Crystal; Space group; System; experiment; Method; Remark; Highest Γ-point phonon frequency [cm-1]
Ni2Pd2Si3Ge; Pm; -; -; PET-OMat-S (machine-learned potential); without LO-TO splitting; 404
Ba2ZnAsBi; Ima2, no. 46; -; -; MACE-MPA-0 (machine-learned potential); without LO-TO splitting; 156
Ge3N4; I-43d, no. 220; -; Ge3N4 (Fd-3m): highest zone-centre phonon = 856 cm⁻¹ (powder, Raman spectroscopy); DFT-PBEsol; without LO-TO splitting; 835
PbAlS2F; P4/mmm, no. 123; -; -; PBE+D3; "doubtful; without LO-TO splitting"; 405
Cd2SnGeO6; R3; on the lattice of Zn2SnGeO6; -; DFT-PBE; without LO-TO splitting; 797
Hg2SSe; P3m1; -; -; DFT-PBE; without LO-TO splitting; 226
ScInGa2O6; P-3m1, no. 164; -; -; DFT-PBEsol; without LO-TO splitting; 665
Ca4BiAs; I4mm, no. 107; -; -; DFT-PBE; without LO-TO splitting; 225
hcp Sn; -; -; Sn (β-Sn, I41/amd): highest zone-centre phonon = 132.5 cm⁻¹ (Γ5 mode, neutron scattering); DFT-PBE; without LO-TO splitting; 86
ordered In0.5Ga0.5P; P3m1, no. 156; [1-100]–[11-20] shear strain: +5.4%; unstrained In0.5Ga0.5P (alloy, F-43m): highest zone-centre phonon = 372 cm⁻¹ (infrared transmission); GFN1-xTB (tight binding); without LO-TO splitting; 343
In2MnF4; I4/mmm, no. 139; -; -; CHGNet 0.3.0 (machine-learned potential); without LO-TO splitting; 379
PdNi; C2/m; -; -; MACE-MPA-0 (machine-learned potential); without LO-TO splitting; 239
1T-HfSe2; -; -; -; rev-vdW-DF2; without LO-TO splitting; 224
ordered Ge0.3Si0.7; R3m, no. 160; -; Ge0.3Si0.7 (alloy, Fd-3m): highest zone-centre phonon = 499 cm⁻¹ (film, Raman); PET-OMAD-S (machine-learned potential); without LO-TO splitting; 491
Sc2InAl2N5; R-3m, no. 166; -; -; MACE-MPA-0 (machine-learned potential); without LO-TO splitting; 659
Ga4PAs2Sb; Cm, no. 8; -; -; DFT-PBEsol; without LO-TO splitting; 346
ThNi2Si2; I4/mmm; -; -; PET-OMat-S (machine-learned potential); without LO-TO splitting; 368
ordered Si0.5Ge0.5; Pmma, no. 51; (100)-plane biaxial strain: +1.2%; Si0.5Ge0.5 (diamond-type random alloy, Fd-3m): highest zone-centre phonon = 490 cm⁻¹ (film, 300 K, Raman scattering); PW91; without LO-TO splitting; 459
NbGe2; I4/mmm, no. 139; -; -; SevenNet-l3i5 (machine-learned potential); without LO-TO splitting; 234
Zr4HfN5; R-3m; -; -; SevenNet-l3i5 (machine-learned potential); without LO-TO splitting; 480
Cs3Cl2Br; Immm, no. 71; -; -; DFT-PBEsol; without LO-TO splitting; 114
hexagonal CdSe; -; (11-20) in-plane biaxial strain of +1.6%, no out-of-plane cell relaxation; -; PBE+D3(BJ); without LO-TO splitting; 175
BAs; P63/mmc, no. 194; -; BAs (zinc blende, F-43m): highest zone-centre phonon = 697.7 cm⁻¹ (single crystal, Raman spectroscopy); r2SCAN+rVV10; without LO-TO splitting; 845
GeZrO4; Cmmm; -; GeZrO4 (I41/a): highest zone-centre phonon = 802 cm⁻¹ (powder, Raman spectroscopy); MACE-MPA-0 (machine-learned potential); without LO-TO splitting; 742
GaAlPSb; R3m, no. 160; (0001)-plane biaxial strain: -1%; -; DFT-PBE; without LO-TO splitting; 374
RbBa2PCl2; P-6m2; on the lattice of CsBa2PCl2; -; DFT-PBE; without LO-TO splitting; 235
LiPdIn2; Fm-3m, no. 225; -; -; PET-MAD-S 1.6 (machine-learned potential); without LO-TO splitting; 310
Cd6SeS2Te3; P31m, no. 157; -; -; SevenNet-0 (machine-learned potential); without LO-TO splitting; 231
rhodochrosite (MnCO3); R-3c, no. 167; -; highest zone-centre phonon = 1414 cm⁻¹ (single crystal, Raman); MACE-MPA-0 (machine-learned potential); without LO-TO splitting; 1335
Cs2HF; R-3m, no. 166; uniaxial strain ∥ [0001]: +2.4%, transverse dimensions constant; -; DFT (LDA); "doubtful; without LO-TO splitting"; 622
RbAgO; P4/nmm, no. 129; -; -; revPBE+D3(BJ); without LO-TO splitting; 541
Cu3Au-type ScIr3; -; at the lattice parameters of ScPt3; -; DFT-PBEsol; without LO-TO splitting; 242